{"compound": "Au2AgIn", "space_group": "Pmm2", "method": "PET-OMat-S (machine-learned potential)", "volume per atom [Å3/atom]": 19.1}
{"compound": "Fe2PtPd", "space_group": "P4/mmm", "method": "WC", "net magnetization [μB per atom]": 1.66}
{"compound": "Mn2TeO6", "space_group": "P42/mnm", "system": "-2% uniaxial strain along [110]", "method": "GGA-PBEsol", "remark": "doubtful", "density of electronic states g(E) within roughly 0.4 eV on either side of the Fermi level [states/eV per atom]": 0.249, "spin polarization near EF [%]": -6.41}
{"compound": "PtPdSi2", "space_group": "Pmn2_1", "system": "ε_[100] = -1.2%, uniaxial", "method": "GGA-PBE", "volume per atom [Å3/atom]": 15.2}
{"compound": "FeO", "space_group": "R-3m", "method": "GGA-PBEsol", "volumetric mass density [g/cm^3]": 6.454, "⟨dNN⟩ [Å]": 2.113, "cell length a [Å]": 2.799, "lattice parameter c [Å]": 8.172, "avg. NN distance at the Fe site (6 neighbors) [Å]": 2.113, "measured": "a = 4.31 Å (NaCl type, rhombohedrally distorted); FeO (wüstite, NaCl type, Fm-3m): density = 5.7 g/cm³ (iron-deficient Fe1-xO)"}
{"compound": "BiSeCl", "space_group": "Pnma", "system": "[010], [001] shear strain component = +3.38%", "method": "PBE+D3(BJ)", "hole effective mass (harmonic mean over directions) [m_0]": 1.067, "strain energy Es [meV per atom]": 2.007, "shearing stress [GPa]": 0.683}
{"compound": "ordered Sn0.25Si0.75C", "space_group": "Amm2", "system": "[100] axis strained by +1.6%, remaining dimensions unchanged", "method": "LDA", "hole effective mass (harmonic mean over directions) [m_0]": 0.456}
{"compound": "Al3AsSb2", "space_group": "P3m1", "system": "+4.5% shear strain between [0001] and [1-100]", "method": "HSE06@PBE", "calculated min. direct gap [eV]": 0.983}
{"compound": "zinc-blende ZnTe", "system": "(111) biaxial strain, ε = -1%", "method": "GLLB-SC", "calculated min. direct gap [eV]": 1.794, "measured": "unstrained ZnTe (F-43m): band gap = 2.39 eV (2 K)"}
{"compound": "HfVSi2", "space_group": "Cmmm", "system": "cell parameters taken from TiVSi2", "method": "GGA-PBEsol", "electronic density of states at the Fermi level N(EF) [states/eV per atom]": 0.447, "mean Fermi speed [10⁵ m/s]": 4.236}
{"compound": "Nb3MoSe8", "space_group": "Pmm2", "system": "(010) biaxial strain, ε = +3%", "method": "rev-vdW-DF2", "volume per atom [Å3/atom]": 22.5}
{"compound": "RhCoAl2", "space_group": "P4/mmm", "method": "GGA-PBE", "remark": "doubtful: it includes the strain energy of another functional's geometry", "ΔHf [eV atom⁻¹]": -0.82}
{"compound": "CdAuAlO4", "space_group": "R3m", "method": "GGA-PBEsol", "volume per atom [Å3/atom]": 12.4}
{"compound": "B1 CdSe", "method": "GGA-PBEsol", "volumetric mass density [g/cm^3]": 7.087, "⟨dNN⟩ [Å]": 2.820, "cell length a [Å]": 5.640, "avg. NN distance at the Cd site (6 neighbors) [Å]": 2.820, "measured": "CdSe (cadmoselite, hexagonal, P63mc): density = 5.673 g/cm³ (298 K, X-ray cell volume)"}
{"compound": "TiTaGeSi3", "space_group": "C222", "method": "GGA-PBEsol", "volume per atom [Å3/atom]": 14.4}
{"compound": "smithsonite (ZnCO3)", "space_group": "R-3c", "system": "(10-10) biaxial strain, ε = +3%", "method": "GGA-PBE", "volume per atom [Å3/atom]": 10.1, "measured": "unstrained ZnCO3 (R-3c): volume = 9.39 Å³/atom (diffraction)"}
{"compound": "Li2O", "space_group": "Pn-3m", "method": "r²SCAN", "wavenumber of the lowest-lying optical phonon at the Brillouin zone centre (negative if imaginary) [1/cm]": -94.10}
{"compound": "Nb4Ta2C3", "space_group": "C2/m", "method": "GGA-PBE", "ΔHf [eV atom⁻¹]": -0.59}
{"compound": "In2YAl3N6", "space_group": "Cm", "method": "SevenNet-0 (machine-learned potential)", "volume per atom [Å3/atom]": 13.5}
{"compound": "ordered SnS0.5Se1.5", "space_group": "C2/m", "system": "(100) biaxial strain, ε = -1%", "method": "PBE+D3(BJ)", "longest Se bond length in the first coordination shell [Å]": 2.719, "strain perpendicular to the (100) plane [%]": 1.032}
{"compound": "ordered Hg0.25Zn0.75S", "space_group": "P3m1", "system": "(10-10) biaxial strain, ε = -1%", "method": "Stillinger-Weber (force field)", "strain energy Es [meV per atom]": 1.576, "average in-plane stress (σxx + σyy)/2 (tensile > 0) [GPa]": -1.211}
{"compound": "WVO4", "space_group": "Cmmm", "system": "+1.2% uniaxial strain along [100]", "method": "GGA-PBE", "cell length a [Å]": 6.724, "b-axis lattice constant [Å]": 6.856, "lattice parameter c [Å]": 2.847, "volumetric mass density [g/cm^3]": 7.561, "⟨dNN⟩ [Å]": 1.972, "d_min(V–first shell) [Å]": 1.990}
{"compound": "CrCl3", "system": "sheet, +1% biaxial strain in its plane", "method": "MACE-MPA-0 (machine-learned potential)", "strain energy Es [meV per atom]": 1.255, "mean in-plane 2D stress (positive = tensile) [N/m]": 0.473}
{"compound": "TaWCo6", "space_group": "P-6m2", "method": "MACE-MPA-0 (machine-learned potential)", "c44 [GPa]": 90.26, "Poisson's ratio νH in the Hill approximation": 0.304, "longitudinal acoustic velocity (polycrystalline average) [km/s]": 5.590, "shear sound speed (polycrystalline) [km/s]": 2.965, "Debye temperature from elastic constants [K]": 431.9}